Calculated properties

Q: What does GGA-PBE give for cubic BaTiO3 (Pm-3m) (+1.8% shear strain between [001] and [110]) (remark: doubtful)?
A: The m_h* (harmonic average over directions) is 1.168 m0.

Task: estimate the WC result for hexagonal AgCo (P-6m2, no. 187).
Answer: average DOS within approximately ±0.2 eV of the Fermi level 1.132 states/eV per atom, Fermi-surface average of v_F 3.037 10⁵ m/s, DOS spin polarization near E_F -73.99 % and highest spin moment of any atom 1.791 μB

Task: estimate the SevenNet-l3i5 (machine-learned potential) result for orthorhombic ordered InTe0.5S0.5 (Fmmm, no. 69) (+1% (010) biaxial strain).
Answer: strain energy per atom 0.745 meV atom⁻¹ and average in-plane normal stress (+ tensile, − compressive) 0.383 GPa

Q: What does GGA-PBEsol give for In2MoO6 (P-31m)?
A: The cell volume per atom is 12 Å^3/atom.

Task: estimate the GGA-PBEsol result for monoclinic Ag3Ni2Co (Cm, no. 8) (lattice fixed to that of CoNi2Cu3).
Answer: magnetic moment per atom 0.3 μ_B/atom

Task: estimate the PET-OMat-S (machine-learned potential) result for orthorhombic NiFe2Co (Cmmm, no. 65) (remark: without LO-TO splitting).
Answer: highest optical phonon frequency at Γ 298 1/cm

Task: estimate the PET-MAD-S 1.6 (machine-learned potential) result for scheelite NbLaO4 (remark: without LO-TO splitting).
Answer: highest optical phonon frequency at Γ 759 1/cm
Experimentally, NbLaO4 (C2/c) has a highest zone-centre phonon of 803 cm⁻¹ (at room temperature, by Raman spectroscopy, on a polycrystal).

Task: estimate the LDA (VWN) result for tetragonal Co2RuIr (P4/mmm, no. 123) (lattice fixed to that of TaRuCo2).
Answer: average DOS within approximately ±0.2 eV of the Fermi level 1.421 states/eV per atom, Fermi-surface average of v_F 3.603 10⁵ m/s, DOS spin polarization near E_F -2.67 % and highest spin moment of any atom 0.889 μB